compound, space group, case, theory, remark, result, measured
TaVC2, P4/mmm, on the lattice of TaNbC2, PET-OMat-S (machine-learned potential), -, G_Hill 142.2 GPa; E_VRH 345.4 GPa; C11 402.9 GPa; C12 106.1 GPa; C13 104.3 GPa; C33 381.9 GPa, -
Ca2SnTiO6, Pmm2, -, rigid-ion Morse (force field), doubtful, G_Hill 99.30 GPa; E_VRH 248.5 GPa; VRH Poisson's ratio 0.251; longitudinal sound velocity v_l (polycrystalline) 8.003 km/s; v_t (polycrystal) 4.612 km/s; Debye characteristic temperature from elastic data 662.4 K, -
AlBNAs, P3m1, -, GGA-PBEsol, -, G_Hill 102.2 GPa; E_VRH 250.7 GPa; C11 335.3 GPa; C12 77.92 GPa; C13 52.00 GPa, -
α-Fe, -, -, LAK, doubtful, G_Hill 66.70 GPa; E_VRH 174.7 GPa; C11 197.6 GPa; C12 130.8 GPa; C44 105.7 GPa; VRH Poisson's ratio 0.310, "shear modulus = 81.6 GPa (293 K), Young's modulus = 210 GPa (welded), C11 = 241 GPa (α, 298 K), C12 = 141 GPa (α, single crystal), C44 = 121.9 GPa (measured constants extrapolated to 0 K), Poisson's ratio = 0.28 (welded)"
zinc-blende SiSn, -, -, PET-OMat-S (machine-learned potential), -, G_Hill 36.53 GPa; E_VRH 88.91 GPa; total-energy difference E − E_R-3m -98.50 meV per atom; VRH Poisson's ratio 0.217; H_V (empirical estimate) 5.515 GPa; longitudinal sound velocity v_l (polycrystalline) 4.817 km/s, -
beta-LiPb, Pm-3m, -, PET-OMat-S (machine-learned potential), -, G_Hill 18.70 GPa; E_VRH 47.27 GPa; C11 65.32 GPa; C12 17.37 GPa; C44 15.82 GPa; VRH Poisson's ratio 0.264, -
Ga4AlNAs4, R3m, -, GFN1-xTB (tight binding), -, G_Hill 27.85 GPa; E_VRH 72.97 GPa; C11 106.3 GPa; C12 49.34 GPa; C13 37.10 GPa; C33 116.2 GPa, -
Zr3GeSi2N8, Pm, -, PET-OMAD-S (machine-learned potential), -, G_Hill 35.11 GPa; E_VRH 94.66 GPa; VRH Poisson's ratio 0.348; longitudinal sound velocity v_l (polycrystalline) 5.773 km/s; v_t (polycrystal) 2.786 km/s; Debye characteristic temperature from elastic data 391.6 K, -
ZrTi3Si3Ge, Pm, -, PET-OMAD-S (machine-learned potential), -, G_Hill 88.00 GPa; E_VRH 217.8 GPa; VRH Poisson's ratio 0.237; longitudinal sound velocity v_l (polycrystalline) 6.979 km/s; v_t (polycrystal) 4.097 km/s; Debye characteristic temperature from elastic data 542.2 K, -
Al5Co2MnNi2, P4/mmm, -, MACE-MPA-0 (machine-learned potential), -, G_Hill 81.83 GPa; E_VRH 208.4 GPa; C11 236.0 GPa; C12 114.4 GPa; C13 126.7 GPa; C33 181.3 GPa, -
ZrHfO4, R-3m, -, MACE-MPA-0 (machine-learned potential), -, G_Hill 93.07 GPa; E_VRH 247.1 GPa; C11 359.0 GPa; C12 149.2 GPa; C13 207.2 GPa; C33 303.8 GPa, -
TaSi3C4, P3m1, -, PET-MAD-S 1.6 (machine-learned potential), -, G_Hill 135.2 GPa; E_VRH 333.7 GPa; C11 423.4 GPa; C12 102.7 GPa; C13 88.63 GPa; C33 480.8 GPa, -